Calculated properties

orthorhombic LiB6C (Immm, #71)
functional: DFT-HSE06
computed minimum vertical gap between the valence and conduction bands: 3.49 eV

tetragonal BaLaO (P4/nmm, #129)
functional: DFT-r2SCAN
compression modulus: 22 GPa

Ti3Ge2N4 (P-3m1)
functional: DFT-r2SCAN
net spin moment: 0.0 μB/atom

NH4Tl3Ge4Cl12 (P1)
functional: r2SCAN+rVV10
net spin moment: 0.0 μB/atom

triclinic CsMg4Ga5Te12 (P1, #1)
functional: DFT-r2SCAN
modulus of rigidity (G): 14 GPa
modulus of elasticity in tension: 35 GPa

trigonal La8Rh7 (P-3m1, #164)
functional: DFT-r2SCAN
net spin moment: 0.0 μB/atom

triclinic Sc2S3 (P-1, #2)
functional: DFT-r2SCAN
net spin moment: 0.0 μB/atom

monoclinic Sr2Ru3O8 (C2/m, #12)
functional: DFT-r2SCAN
ρ_calc: 5.60 g/cm3
E_hull (compound itself excluded from the hull): 39 meV atom⁻¹
crystal binding energy relative to isolated atoms: 5.29 eV per atom

cubic ReTeSe (F-43m, #216)
functional: r2SCAN+rVV10
mean atomic volume: 22 A^3/atom

rhombohedral ordered Hg0.5Zn0.5O (R-3m, #166)
functional: DFT-r2SCAN
mean atomic volume: 13 A^3/atom

hexagonal CsSc2AsSe2 (P63/mmc, #194)
functional: r2SCAN+rVV10
ρ_calc: 4.91 g/cm3
E_hull (compound itself excluded from the hull): 14 meV atom⁻¹
crystal binding energy relative to isolated atoms: 4.71 eV per atom

GaZr2SbSe2 (P-4m2)
functional: DFT-r2SCAN
net spin moment: 0.0 μB/atom

orthorhombic PbZrO3 (Pnma, #62)
functional: DFT-r2SCAN
compression modulus: 164 GPa
experiment: PbZrO3 (orthorhombic (I), Pbam): bulk modulus = 154 GPa (Birch-Murnaghan fit with K' fixed at 4, high-pressure X-ray diffraction)

triclinic Na15W4O20 (P-1, #2)
functional: r2SCAN+U
computed band gap: 0.8 eV

CeNi4Si (Cmmm), (010) surface
functional: RPBE
remark: on the CeSi side of (010), nearest to Si
dissociative adsorption barrier of gas-phase N2 (RPBE): 0.47 eV
DFT-RPBE N2 dissociation barrier relative to the adsorbed molecule: 0.58 eV
transition-state energy ETS for dissociative adsorption of N2 with the RPBE functional: 0.47 eV
dissociative chemisorption energy of N2 with fragments on neighbouring sites at the RPBE level: -1.36 eV

hexagonal Y2Mg2Si2Te (P63/mmc, #194)
functional: r2SCAN+rVV10
computed minimum vertical gap between the valence and conduction bands: 0.96 eV

orthorhombic Li3Ta8Ir8Al3Sn5 (Pmm2, #25)
functional: DFT-r2SCAN
formation energy per atom: -0.7 eV per atom

tetragonal Na2LaNbO5 (P4/nmm, #129)
functional: DFT-HSE06
computed minimum vertical gap between the valence and conduction bands: 4.67 eV

monoclinic Hf(CO3)2 (P21/c, #14)
functional: DFT-r2SCAN
modulus of rigidity (G): 20 GPa
modulus of elasticity in tension: 44 GPa

tetragonal Ni2Pd4Pt3 (I4/mmm, #139), double counting: fixed, kelvin: 600
functional: r2SCAN+DMFT at 600 K with a fixed double counting
DMFT magnetic-ion character of the band-edge states (lesser of the two edge values, 0 if there is no gap or a broad band defines it): 0.00 %

rhombohedral Ba15LaAcSn15O48 (R3m, #160)
functional: B3LYP
computed band gap: 2.7 eV

monoclinic Li4CuGaSe4 (P21/m, #11)
functional: DFT-r2SCAN
computed minimum vertical gap between the valence and conduction bands: 1.81 eV

LiMnN (P4/mmm)
functional: DFT-HSE06
computed band gap: 0.0 eV

NaCdInI2Br2 (Pnma)
functional: DFT-r2SCAN
mean atomic volume: 40 A^3/atom

ZrGeTe (P4/nmm)
functional: DFT-r2SCAN
ρ_calc: 6.76 g/cm3
E_hull (compound itself excluded from the hull): -49 meV atom⁻¹
crystal binding energy relative to isolated atoms: 4.84 eV per atom
density of states at the Fermi level: 0.22 per eV per atom
experiment: density = 7.51 g/cm³ (tetragonal, directly measured, not X-ray)

orthorhombic AgSbO3 (Pmma, #51)
functional: SCAN
mean atomic volume: 13 A^3/atom
experiment: AgSbO3 (Fd-3m): volume = 13.44 Å³/atom (298 K, diffraction)

CoTeSe (P213)
functional: DFT-r2SCAN
mean atomic volume: 19 A^3/atom

rhombohedral BaTh(BO3)2 (R-3, #148)
functional: DFT-PBEsol
ρ_calc: 5.47 g/cm3
E_hull (compound itself excluded from the hull): 69 meV atom⁻¹

orthorhombic AgBi3 (Imm2, #44), (010)-oriented surface
functional: RPBE
DFT-RPBE COOH adsorption energy: 0.29 eV
DFT-RPBE HCOO adsorption energy: -0.11 eV
DFT-RPBE adsorption energy of COOH relative to that of HCOO: 0.40 eV

monoclinic K2VSbSe2S3 (Pm, #6)
functional: an optimally tuned hybrid (PBE-based, with a spin-orbit correction)
computed difference between the minimum direct gap and the fundamental gap with the optimally tuned hybrid functional: 0.00 eV

orthorhombic V2W (Fmmm, #69)
functional: DFT-r2SCAN
compression modulus: 234 GPa

Lu2GeO5 (C2/c)
functional: DFT-r2SCAN
ρ_calc: 7.73 g/cm3
E_hull (compound itself excluded from the hull): 19 meV atom⁻¹
crystal binding energy relative to isolated atoms: 6.48 eV per atom